compound  space group  case  measured  method  remark  result
Mo₂SSe₃  P3m1, No. 156  -  -  DFT-LDA  -  computed maximum bandgap in the neighbourhood of the Fermi energy 0.737 eV; computed E_LUMO − E_HOMO 0.737 eV
indium gallium nitride InGaN₂  Pmc2₁, No. 26  neutral gallium vacancy (VGa), 32-atom cell  In0.5Ga0.5N (alloy, wurtzite, P63mc): band gap = 1.75 eV (film, 295 K, optical absorption)  RPBE  -  computed maximum bandgap in the neighbourhood of the Fermi energy 0.433 eV; computed E_LUMO − E_HOMO 0.215 eV
Rb2PbCl6  Fm-3m  -  -  GGA-PBEsol  -  computed maximum bandgap in the neighbourhood of the Fermi energy 3.179 eV; computed E_LUMO − E_HOMO 1.196 eV
thortveitite-type YDS  -  -  -  r2SCAN meta-GGA  -  computed maximum bandgap in the neighbourhood of the Fermi energy 5.499 eV; computed E_LUMO − E_HOMO 5.499 eV
scandium aluminum nitride Sc₃Al₂N₅  R3̄m, No. 166  neutral aluminum vacancy (VAl), 40-atom cell  -  GGA-PBE  doubtful: the moment doesn't fit the electron count, so bands are partly filled on this k-mesh  computed maximum bandgap in the neighbourhood of the Fermi energy 0.733 eV; computed E_LUMO − E_HOMO 0.000 eV
Cd₃MgZn₂S₄Se₂  P3m1, No. 156  neutral zinc-on-selenium antisite (ZnSe) (next to 1 Mg and 3 Zn), 36-atom cell  -  DFT-LDA  doubtful  computed maximum bandgap in the neighbourhood of the Fermi energy 1.134 eV
cadmium copper fluoride CdCuF₄  I4/mcm, No. 140  -  -  HSEsol  -  computed maximum bandgap in the neighbourhood of the Fermi energy 4.844 eV; computed E_LUMO − E_HOMO 4.844 eV; largest atomic spin magnetic moment 0.814 μB
hafnium zirconium oxide HfZr₃O₈  I4̄2m, No. 121  neutral interstitial oxygen (Oᵢ), 24-atom cell  -  GGA-PBEsol  -  computed maximum bandgap in the neighbourhood of the Fermi energy 3.964 eV; computed E_LUMO − E_HOMO 3.964 eV
CdZnIn4O8  F-43m  -  -  B3LYP  -  computed maximum bandgap in the neighbourhood of the Fermi energy 3.019 eV; computed E_LUMO − E_HOMO 3.019 eV
ScGeBiTe₄  R3m, No. 160  gallium on the scandium site (GaSc), 1 in 4  -  HSE06 hybrid DFT  -  computed maximum bandgap in the neighbourhood of the Fermi energy 0.656 eV; computed E_LUMO − E_HOMO 0.656 eV
Cd₂SSe  P3m1, No. 156  -  -  PBE0@PBE  -  computed maximum bandgap in the neighbourhood of the Fermi energy 2.253 eV; computed E_LUMO − E_HOMO 2.253 eV
SnGeSe₂  Pmc2₁, No. 26  neutral germanium-on-tin antisite (GeSn), 32-atom cell  -  HSE06 hybrid DFT  -  computed maximum bandgap in the neighbourhood of the Fermi energy 1.171 eV; computed E_LUMO − E_HOMO 1.171 eV
As2Se3  C2/m  P substituting for Se (site 1 of 3), 1 in 18  undoped As2Se3 (amorphous): optical gap = 1.76 eV (Tauc plot)  PBE+D3(BJ)  doubtful  computed maximum bandgap in the neighbourhood of the Fermi energy 0.652 eV; computed E_LUMO − E_HOMO 0.000 eV
TaNb2VO10  Pm  -  -  SCAN  -  computed maximum bandgap in the neighbourhood of the Fermi energy 1.940 eV; computed E_LUMO − E_HOMO 1.940 eV
InAlAsSb  P3m1, No. 156  neutral antimony vacancy (VSb), 36-atom cell  -  SCAN  -  computed maximum bandgap in the neighbourhood of the Fermi energy 0.692 eV; computed E_LUMO − E_HOMO 0.000 eV
MnSbSe₂I  C2/m, No. 12  tin on the antimony site (SnSb), 16.7% Sn  -  HSE06 hybrid DFT  doubtful: the k-mesh, or the interpolation on it, may be too coarse  computed maximum bandgap in the neighbourhood of the Fermi energy 1.507 eV; largest atomic spin magnetic moment 4.536 μB
MgZn3O4  Cm  Mn substituting for Zn (site 3 of 3), 1 in 18  MgZn3O4 (alloy, P63mc): band gap = 3.83 eV (film, optical absorption)  GGA-PBEsol  -  computed maximum bandgap in the neighbourhood of the Fermi energy 0.646 eV; computed E_LUMO − E_HOMO 0.000 eV
rubidium indium sulfide Rb₃InS₃  C2/m, No. 12  lead on the indium site (PbIn), 1 in 4  -  GGA-PBE  -  computed maximum bandgap in the neighbourhood of the Fermi energy 0.969 eV; computed E_LUMO − E_HOMO 0.152 eV
indium gallium nitride In₃GaN₄  P6₃mc, No. 186  -  -  DFT-LDA  -  computed maximum bandgap in the neighbourhood of the Fermi energy 0.207 eV; computed E_LUMO − E_HOMO 0.207 eV
rock-salt SrS  Fm-3m  Se substituting for S, 1 in 27  undoped SrS (rock salt, Fm-3m): band gap = 4.3 eV (indirect)  HSE06 hybrid DFT  -  computed maximum bandgap in the neighbourhood of the Fermi energy 3.460 eV; computed E_LUMO − E_HOMO 3.460 eV
beta-trisilicon tetranitride  -  -  Si3N4 (amorphous): band gap = 5.0 eV (approximate value)  vdW-DF-C09  -  computed maximum bandgap in the neighbourhood of the Fermi energy 4.071 eV; computed E_LUMO − E_HOMO 4.071 eV
cesium potassium chloride CsK₃Cl₄  Pm3̄m, No. 221  neutral chlorine vacancy (VCl) (next to 6 K), 32-atom cell  -  PBE+D3  -  computed maximum bandgap in the neighbourhood of the Fermi energy 3.599 eV; computed E_LUMO − E_HOMO 0.154 eV
strontium gallium nitride Sr₆GaN₅  P6₃/mcm, No. 193  -  -  HSE06 hybrid DFT  doubtful  computed maximum bandgap in the neighbourhood of the Fermi energy 1.194 eV
InBiC₃N₆  R3c, No. 161  -  -  PBE+D3  -  computed maximum bandgap in the neighbourhood of the Fermi energy 2.629 eV; computed E_LUMO − E_HOMO 2.629 eV
zinc-blende ZnS  F-43m  -  band gap = 3.6 eV (β, 0 K)  GGA-PBE  -  computed maximum bandgap in the neighbourhood of the Fermi energy 2.531 eV; computed E_LUMO − E_HOMO 2.531 eV
potassium hexachloropalladate  Fm3̄m, No. 225  sulfur on the chlorine site (SCl), 16.7% S  -  HSE06 hybrid DFT  doubtful  computed maximum bandgap in the neighbourhood of the Fermi energy 1.066 eV; total magnetization of the cell 0.000 μB; largest atomic spin magnetic moment 0.000 μB
rutile SnO2  P42/mnm  Ge substituting for Sn, 1 in 8  undoped SnO2 (P42/mnm): band gap = 3.6 eV (300 K, optical)  HSE06@PBE  -  computed maximum bandgap in the neighbourhood of the Fermi energy 2.700 eV; computed E_LUMO − E_HOMO 2.700 eV
Pb₂SeTe  R3̄m, No. 166  neutral oxygen interstitial defect (Oᵢ), 28-atom cell  undoped PbSe0.5Te0.5 (alloy, Fm-3m): band gap = 0.3 eV (300 K, optical gap)  DFT-LDA  -  computed maximum bandgap in the neighbourhood of the Fermi energy 0.284 eV; computed E_LUMO − E_HOMO 0.284 eV
Cd4ZnSe5  I-4m2  P substituting for Se (site 1 of 3), 20% P  -  r2SCAN meta-GGA  -  computed maximum bandgap in the neighbourhood of the Fermi energy 0.929 eV; computed E_LUMO − E_HOMO 0.000 eV
hafnium zirconate  Pc, No. 7  neutral oxygen vacancy (VO) (site 1 of 4), 24-atom cell  -  r2SCAN meta-GGA  -  computed maximum bandgap in the neighbourhood of the Fermi energy 2.852 eV; computed E_LUMO − E_HOMO 1.273 eV
gallium aluminum nitride GaAlN₂  P1, No. 1  carbon on the nitrogen site (CN) (site 3 of 6), 1 in 12  -  WC  -  computed maximum bandgap in the neighbourhood of the Fermi energy 2.242 eV; computed E_LUMO − E_HOMO 0.000 eV
tungsten molybdenum sulfide WMoS₄  P3̄m1, No. 164  neutral sulfur vacancy (VS) (site 3 of 4), 48-atom cell  undoped WMoS4 (alloy, P63/mmc): band gap = 1.4 eV (photoluminescence at ambient conditions)  HSE06 hybrid DFT  -  computed maximum bandgap in the neighbourhood of the Fermi energy 0.627 eV; computed E_LUMO − E_HOMO 0.627 eV